Simulation summary

| Compound | Space group | System | Method | Result | experiment |
|---|---|---|---|---|---|
| InSb2 (indium antimonide) | P-3m1 | - | GGA-PBEsol | average volume per atom 28 Å^3/atom | - |
| Be2OTe | P-4m2 | - | rMS-RPBEl | density of states N(E) averaged over approximately EF ± 0.4 eV 0.127 states/eV per atom | - |
| V2Pt3 | I4/mmm | - | PET-OMat-S (machine-learned potential) | average volume per atom 15 Å^3/atom | - |
| B5N3P2 | Imm2 | - | r²SCAN | average volume per atom 8 Å^3/atom | - |
| titanium orthosilicate | I-4 | (001) plane strained biaxially by +3% | GGA-PBEsol | elastic strain energy 9.642 meV/atom; mean in-plane stress σ∥ (positive = tensile) 2.585 GPa | - |
| As4HgSc4Se | R3m | +1.5% uniaxial deformation along [11-20] | GGA-PBEsol | frequency of the lowest Γ-point optical mode (negative values denote imaginary frequencies) 11.52 1/cm | - |
| AuInTe4 | C2/m | +3% biaxial strain in the (001) plane | GGA-PBEsol | average volume per atom 29 Å^3/atom | - |
| magnesium peroxide | Pnnm | - | PET-MAD-S 1.6 (machine-learned potential) | Tr(κL)/3 at 300 K 39.02 W/(m K); directionally averaged lattice thermal conductivity at 300 K without isotope scattering 41.05 W/(m K) | - |
| Sc6BiSbPS3 | C2 | - | r²SCAN | heat of formation -1.6 eV/atom | - |
| TaNb3Ni2 | Fmm2 | - | r²SCAN | average volume per atom 16 Å^3/atom | - |
| zinc-blende Si0.5Ge0.5 | - | -0.5% uniaxial deformation along [110] | HSE06 | theoretical band-gap energy 1.1 eV | Si0.5Ge0.5 (alloy, amorphous): optical gap = 1.43 eV (film, hydrogenated a-Si,Ge:H, about 50 at.% Ge, magnetron sputtered, Tauc plot) |
| intermetallic VIr2Ga | Fm-3m | - | PBEsol+DMFT | maximum long-time d-shell magnetic moment in the paramagnetic phase 1.468 μB; maximum instantaneous local moment of a d shell 2.197 μB; quasi-particle mass in units of the bare band mass 1.894 | - |
| BrCIN2Sr2 | Cm | - | r²SCAN | frequency of the lowest Γ-point optical mode (negative values denote imaginary frequencies) 58.91 1/cm; average high-frequency dielectric constant 3.231; directionally averaged long-wavelength refractive index 1.798 | - |
| Be2Zn3CdSe4Te2 | P1 | - | r²SCAN | electron band mass 0.16 m0 | - |
| Sc4CS3 | I4/mmm | - | PET-OMAD-S (machine-learned potential) | heat of formation -1.7 eV/atom | - |
| ordered Mg0.25Zn0.75O | P-43m | at 6 GPa | DD-r²SCANH | theoretical band-gap energy 4.0 eV | Mg0.25Zn0.75O (alloy, P63mc): band gap = 3.83 eV (film, optical absorption) |